Calculated properties

Compound  Space group  Case  Method  Remark  Computed band gap [eV]  observed
C₅FeS₅  C2/c, monoclinic  -  rev-vdW-DF2  -  1.93  -
zinc-blende CdSe  -  +2.25% [111] uniaxial strain  DD-RSH-CAM  -  1.48  unstrained CdSe (sphalerite, F-43m): band gap 1.7 eV (300 K, direct)
In2S3  R-3c  -  DD-RSH-CAM  -  1.47  In2S3 (I41/amd): band gap 2.1 eV
C₄H₃N₃  Pc, monoclinic  -  r2SCAN+D3(BJ)-ATM  -  4.57  -
Cu-Ni-Sn compound Cu₂NiSn  P4/nmm, tetragonal  using the Ag₂NiSn cell parameters  HSE12  doubtful: it relaxed to a cell whose proportions differ from the given one's by over 8%  0.00  -
ordered Mg₀.₂₅Zn₀.₇₅O  Pm, monoclinic  -  HSE06@PBE  -  3.12  Mg0.25Zn0.75O (alloy, wurtzite, P63mc): band gap 3.8 eV (film, 300 K, optical absorption)
Ti3Pd5  P4/mmm  at 20 GPa  hybrid DFT (HSE06)  -  0.00  -
Ca-In-Sn compound CaInSn₄  Immm, orthorhombic  -  DFT (r2SCAN)  -  0.00  -
manganese selenide MnSe₂  R-3m, rhombohedral  using the MnS₂ cell parameters  PBEsol+DMFT  -  0.00  -
ordered In₀.₂₅Al₀.₇₅N  Pm, monoclinic  (001) plane strained biaxially by +2%  optB88-vdW  -  2.15  -
C₁₄H₈S₆  P2₁/c, monoclinic  P = 1 GPa  DD-RSH-CAM  -  2.33  -
Ni₂AuIO₆  R3, rhombohedral  -  hybrid DFT (HSE06)  doubtful  1.23  -
InAl7As7Sb  Cm  -  GW (G0W0@r2SCAN)  -  1.85  -
scandium bismuth selenide Sc₄BiSe₃  Pmmm, orthorhombic  +2.4% [010] uniaxial strain  hybrid DFT (HSE06)  -  0.00  -
titanium molybdenum cobalt silicide Ti₃MoCo₂Si₃  Amm2, orthorhombic  ε_biax = +2% in the (001) plane, all other strains zero  HSEsol+SOC  -  0.00  -
fluorite TiO₂  -  -  rSCAN  -  1.62  TiO2 (anatase, I41/amd): band gap 3.2 eV
wurtzite ZnPo  -  (0001) plane strained biaxially by +1%  r2SCAN+SOC  -  0.00  -
AmCl3  P63/m  -  hybrid DFT (HSE06)  doubtful  2.31  -
CsCl-type YSb  Pm-3m, cubic  -  HSEsol  -  0.00  -
Mn-Fe-Pt-Ni compound Mn₄FePtNi₄  P4mm, tetragonal  ε_biax = +1.6% in the (001) plane, all other strains zero  DFT (r2SCAN)  -  0.00  -
bismuth nickel oxide BiNiO₃  Imma, orthorhombic  -  WC  -  0.00  BiNiO3 (triclinic distorted perovskite, P-1): band gap 1.1 eV (powder, soft X-ray emission and absorption)
lead calcium tin oxide PbCaSn₂O₆  P4/mmm, tetragonal  -  evGW0@r2SCAN  -  3.65  -
Au-Cu-Ni compound Au₉CuNi₂  Cmmm, orthorhombic  -  hybrid DFT (HSE06)  -  0.00  -
strontium yttrium molybdenum oxide Sr₃Y₂MoO₉  P-3m1, trigonal  using the Ba₃Y₂MoO₉ cell parameters  r2SCAN-L  -  2.03  -